## thallium(I) triiodide(010) surface (space group Cmcm, No. 63), against: TiO2
HSE06, with the vacuum from r²SCAN+rVV10 results
ionisation energy by HSE06: 6.56 eV
electron affinity by HSE06: 5.21 eV

## L10 platinum manganese
DFT-r2SCAN results
shear modulus: 95 GPa
Young's modulus: 242 GPa

## Mg4HfO6 (space group C2, No. 5)
DFT-HSE06 results
theoretical least direct gap: 6.66 eV
theoretical band gap with spin-orbit coupling: 6.64 eV

## AgCu3I4 (space group P-43m, No. 215)
DFT-r2SCAN results
density: 5.73 g/cm³
energy above competing phases: 29 meV/atom
cohesive energy: 2.66 eV/atom

## Sr6Pb2O (space group Fm-3m, No. 225)
DFT-r2SCAN results
bulk modulus: 32 GPa

## Nd3Y4Pt3 (space group P6_3mc, No. 186)
DFT-r2SCAN results
formation energy: -0.85 eV/atom

## NbIr4Zn3 (space group C2/m, No. 12)
DFT-PBEsol results
bulk modulus: 223 GPa

## WTeSe (space group Pnnm, No. 58)
the study of doping limits (r²SCAN+rVV10, against HSE06's band edges) results
n-type doping limit below the conduction-band bottom: -0.84 eV

## ZrTiCo2 (space group Fm-3m, No. 225)
DFT-r2SCAN results
magnetic moment: 0.46 μB/atom

## cubic perovskite lanthanum aluminum oxide
DFT-HSE06 results
volume: 10.8 Å³/atom
measured: volume = 11.08 Å³/atom (diffraction)

## MgSc2Zr2N5(112) surface (space group I4/mmm, No. 139)
DFT-PBEsol results
work function: 2.62 eV

## ZrCuGa (space group F-43m)
DFT-r2SCAN results
shear modulus: 68 GPa
Young's modulus: 173 GPa

## Ba6Ge3B4N4 (space group Pm, No. 6)
r²SCAN+rVV10 results
mean surface energy of the equilibrium shape: 0.46 J/m²
share of the equilibrium shape on its main form of face: 66 %
sphericity of the equilibrium shape: 0.68

## Cs2RbAl2AsSe3 (space group Pmn2_1, No. 31)
r²SCAN+rVV10 results
formation energy: -1.09 eV/atom

## double perovskite Sr2MgTeO6 (space group I4/m, No. 87)
DFT-HSE06 results
theoretical least direct gap: 4.58 eV
theoretical band gap with spin-orbit coupling: 4.58 eV

## Zr10C9 (space group C2/c), (42-3) surface
DFT-r2SCAN results
surface energy: 1.76 J/m2

## Cd4Be3Si3O12Te (space group P-43n, No. 218)
DFT-HSE06 results
theoretical band gap: 4.25 eV

## K2Hf3Pd9As3P4 (space group P2_1/m, No. 11)
r²SCAN+rVV10 results
density: 8.95 g/cm³
energy above competing phases: 33 meV/atom
cohesive energy: 4.81 eV/atom
states at Fermi level: 0.49 per eV per atom

## Zn5O4S (space group Cmc21)
DFT-r2SCAN results
formation energy: -1.46 eV/atom

## sodium lanthanum titanate(001) surface (space group Cmcm, No. 63)
DFT-r2SCAN results
surface energy: 1.19 J/m2

## KBa3TaO6 (space group R-3c, No. 167)
DFT-r2SCAN results
magnetic moment: 0.00 μB/atom

## Zr5N6 (space group R-3m, No. 166)
DFT-r2SCAN results
formation energy: -1.65 eV/atom

## BaMnO3 (space group Pm-3m)
DFT-HSE06 results
theoretical least direct gap: 1.65 eV
density: 6.81 g/cm³
energy above competing phases: 174 meV/atom
measured: BaMnO3 (β, hexagonal, P63/mmc): density = 6.07 g/cm³ (pycnometry)

## SrY2Ga2O7 (space group I4/mmm, No. 139)
DFT-r2SCAN results
electronic permittivity by r2SCAN: 4.06